{"formula": "Lu₂AlNbO₇", "sg": "#8", "xc": "vdW-DF-cx", "computed energy band gap [eV]": 4.0}
{"formula": "BaBiCuS3", "sg": "Cmcm", "case": "on the lattice of BaYCuS3", "xc": "HSE", "computed energy band gap [eV]": 2.5}
{"formula": "SrAuO₂", "sg": "#12", "xc": "GGA-PBEsol", "computed energy band gap [eV]": 1.4}
{"formula": "CaCu3SiGe3O12", "sg": "R-3", "xc": "MS1", "computed energy band gap [eV]": 2.1}
{"formula": "RuCu7", "sg": "Fm-3m", "xc": "WC", "computed energy band gap [eV]": 0.0}
{"formula": "TiCo₇", "sg": "#225", "xc": "GGA-PBEsol", "computed energy band gap [eV]": 0.0}
{"formula": "La4PtSeS2", "sg": "P2/m", "xc": "HSE", "computed energy band gap [eV]": 0.0}
{"formula": "SiTe2", "sg": "Pa-3", "case": "+1.6% uniaxial strain along [111], other dimensions held", "xc": "HSE", "computed energy band gap [eV]": 0.0}
{"formula": "Hg₄GeSTe₄", "sg": "#107", "case": "on the lattice of Pb4GeSTe4", "xc": "HSE", "computed energy band gap [eV]": 0.0}
{"formula": "CuN₂", "sg": "#166", "case": "on the lattice of CuO2", "xc": "DFT-LDA", "computed energy band gap [eV]": 0.0}
{"formula": "Sn₃GeO₈", "sg": "#47", "case": "-0.5% biaxial strain in the (010) plane", "xc": "HSE06@PBE", "computed energy band gap [eV]": 2.7}
{"formula": "BaSrB₂F₁₀", "sg": "#44", "xc": "WC", "computed energy band gap [eV]": 7.1}
{"formula": "Sn₃Si₁₃", "sg": "#160", "xc": "HSE", "computed energy band gap [eV]": 0.5}
{"formula": "YVO₃", "sg": "#221", "xc": "PBEsol+U+SOC", "computed energy band gap [eV]": 0.0, "lab value": "YVO3 (Pnma): optical gap 1.6 eV (at a low temperature, by spectroscopic ellipsometry, on a single crystal)"}
{"formula": "Ca₈Bi₃AsO₂", "sg": "#38", "xc": "HSE", "computed energy band gap [eV]": 1.6}